Calculated properties

PbSrTi$_2$O$_6$ in Fm$\bar{3}$m, cubic by r2SCAN+rVV10 -> computed smallest direct gap 2.299 eV
alpha-quartz SiO$_2$, +1.2% equibiaxial strain in (10$\bar{1}$0) by HSE06@PBE -> computed smallest direct gap 7.669 eV [lab value: unstrained SiO2 (P42/mnm): optical gap = 8.75 eV (single crystal, 290 K, optical absorption threshold)]